{"compound": "Rh2O3(II)-type In₂O₃", "system": "+1.5% (001) biaxial strain", "method": "DFT-r2SCAN", "remark": "doubtful", "direction-averaged hole mass mh (harmonic mean) [m_0]": 2.813}
{"compound": "CdI2-type CoBr₂", "method": "rev-vdW-DF2", "length of lattice vector a [angstrom]": 3.679, "c-axis length [angstrom]": 6.053, "density [g/cc]": 5.120, "mean nearest-neighbour distance [angstrom]": 2.564, "measured": "a = 3.728 Å (CdI2 type), density 4.909 g/cm³ (hexagonal, 298 K)"}
{"compound": "NbSiC₂", "space_group": "P3m1", "method": "PET-OMat-S (machine-learned potential)", "formation energy from the elements [eV atom⁻¹]": 0.06}
{"compound": "Cs₄Mg₃CoF₁₂", "space_group": "R-3m", "method": "PBE+U", "average volume per atom [Å3/atom]": 16.5}
{"compound": "C54 TiSi₂", "space_group": "Fddd", "system": "uniaxial strain ε = +3% along [001]", "method": "PET-OMAD-S (machine-learned potential)", "E_strained − E_unstrained [meV atom⁻¹]": 12.07, "σ_uniaxial (tensile > 0) [GPa]": 9.070}
{"compound": "NaFeO₂", "space_group": "C2/m", "system": "(001) biaxial strain, ε∥ = +2%, ε⊥ = 0", "method": "DFT-r2SCAN", "magnetic moment per atom [μB/atom]": 0.00, "measured": "unstrained NaFeO2 (R-3m): saturation moment per atom 1.25 μB (in a saturating field, pulsed-field magnetization to 25 T)"}
{"compound": "Fe₂CoNi", "space_group": "I4/mmm", "method": "MACE-MPA-0 (machine-learned potential)", "formation energy from the elements [eV atom⁻¹]": 0.01}
{"compound": "NbWS₃Te", "space_group": "P3m1", "system": "-2% (0001) biaxial strain", "method": "rev-vdW-DF2", "electronic density of states near the Fermi level (within about 0.2 eV) [states/eV per atom]": 0.424}
{"compound": "Sn₃Pb₆Si", "space_group": "R3m", "method": "DFT-PBEsol", "average volume per atom [Å3/atom]": 36.9}
{"compound": "GeBiSbS₄", "system": "atomically thin sheet, in-plane uniaxial ε = +2%, ⊥ shortest lattice translation", "method": "DFT (LDA)", "remark": "doubtful", "electron work function [eV]": 6.33}
{"compound": "GaAl₄As₅", "space_group": "I-4", "method": "AM05", "remark": "doubtful", "electron effective mass m* [m_0]": 0.09}
{"compound": "Al3P2As", "space_group": "I-4m2", "method": "DFT-PBE", "formation energy from the elements [eV atom⁻¹]": -0.58}
{"compound": "L12 AuCu₃", "method": "DFT-PBEsol", "elastic modulus C44 [GPa]": 79.98, "directionally averaged bare plasma frequency [eV]": 7.269, "bulk resistivity × MFP, directional mean [10⁻¹⁶ Ω m²]": 9.452, "polycrystalline Poisson's ratio ν (Hill average)": 0.352, "speed of sound (longitudinal, polycrystalline) [km/s]": 4.412, "aggregate shear-wave velocity VS [km/s]": 2.111, "measured": "C44 66.3 GPa (fcc, single crystal, ordered)"}
{"compound": "BiSbSeTe₂", "space_group": "P2/m", "method": "DFT-r2SCAN", "remark": "doubtful: it includes the strain energy of another functional's geometry", "energy relative to the P21/m ordering [meV atom⁻¹]": 0.322}
{"compound": "CdZnTiSe₄", "space_group": "I-4", "system": "+1.5% (001) biaxial strain", "method": "DFT-PBEsol", "ε⊥ (normal to the (001) plane) [%]": -1.836}
{"compound": "LaGa₂", "space_group": "P6/mmm", "method": "DFT-PBEsol", "formation energy from the elements [eV atom⁻¹]": -0.73, "measured": "formation enthalpy -208 kJ/mol (give or take 0.025, by direct synthesis calorimetry)"}